DFT results

Formula; Space group; Case; Theory; Remark; Result; measured
ZnIn2GeAs2P2; P-421m, tetragonal; 2 + 2 superlattice; PET-MAD-S 1.6 (machine-learned potential); -; atomic volume 24 Å³/atom; -
InVO4; I41/a; -; DFT-r2SCAN; -; atomic volume 11 Å³/atom; InVO4 (Cmcm): volume 13.53 Å³/atom (diffraction)
HfNi2Si2; I4/mmm, tetragonal; -; PBEsol+DMFT; -; "largest paramagnetic-state d-shell local moment at long times 0.054 μ_B; largest unscreened (instantaneous) d-shell local moment 0.962 μ_B; m*/m_band 1.135"; -
Mo2RhCo; P4/mmm, tetragonal; -; SevenNet-l3i5 (machine-learned potential); -; "second-order elastic constant C44 93.89 GPa; highest Γ-point phonon frequency of the simulation cell 223.1 cm^-1; ν_H 0.405; speed of sound (longitudinal, polycrystalline) 5.528 km/s; shear sound speed (polycrystalline) 2.211 km/s; Debye characteristic temperature from elastic data 310.6 K"; -
LaAu2Sn2; P4/nmm; -; DFT-r2SCAN; -; "theoretical density 10.43 g/cm3; mean nearest-neighbour distance 2.866 Å; lattice constant a 4.681 Å; c 11.20 Å; mean nearest-neighbour (NN) distance of lanthanum for a coordination number of 16 3.607 Å"; -
ZnSbP; R3m; -; MS0; doubtful: it includes the strain energy of another functional's geometry; ΔH_f 0.2 eV atom⁻¹; -
CsKNbVN4; F-43m; 1 + 1 superlattice; DD-RSH-CAM; -; computed bandgap energy 2.0 eV; -
IrPtSi2; P21/c, monoclinic; 2 + 2 superlattice; DFT-r2SCAN; -; "mean nearest-neighbour (NN) distance of platinum for a coordination number of 10 2.680 Å; mean nearest-neighbour (NN) distance of iridium for a coordination number of 10 2.637 Å"; -